Simulation summary

C14 YOs2 by PBE => lattice parameter along the a axis 5.316 angstrom, lattice constant c 8.878 angstrom [experiment: a = 5.307, c = 8.79 Å (hexagonal Laves C14, MgZn2-type, 300 K, powder XRD)]
NaCl-type YbP by r2SCAN+rVV10 => lattice parameter along the a axis 5.581 angstrom [experiment: a = 5.542 Å (rock salt (NaCl type), single crystal, 300 K, X-ray diffraction)]
monoclinic CdSiO3 by r2SCAN+rVV10 => lattice parameter along the a axis 6.948 angstrom, b 7.264 angstrom, lattice constant c 15.008 angstrom, angle between the a and c axes 94.63 deg [experiment: a = 6.946, b = 7.256, c = 15.07 Å (on the paper's own axes)]
Pb5Ge3O11 (P3) by vdW-DF-cx => lattice parameter along the a axis 10.222 angstrom, lattice constant c 10.686 angstrom [experiment: a = 10.19, c = 10.624 Å (ferroelectric, trigonal P3)]
filled skutterudite PrFe4P12 by HSE06+D3 => lattice parameter along the a axis 7.650 angstrom [experiment: a = 7.815 Å (filled skutterudite)]
Bi3FeMo2O12 (C2/c) by HSE06+D3 (remark: D3 may have made this false) => lattice parameter along the a axis 16.778 angstrom, b 11.533 angstrom, lattice constant c 5.229 angstrom, angle between the a and c axes 107.40 deg
TaFe2 (P63/mmc) by optB88-vdW => lattice parameter along the a axis 4.744 angstrom, lattice constant c 7.833 angstrom [experiment: a = 4.81, c = 7.85 Å (hexagonal)]
malayaite (CaSnSiO5) by vdW-DF2 => lattice parameter along the a axis 6.845 angstrom, b 9.109 angstrom, lattice constant c 7.318 angstrom, angle between the a and c axes 113.57 deg [experiment: a = 6.668 Å (X-ray diffraction, on the paper's own axes)]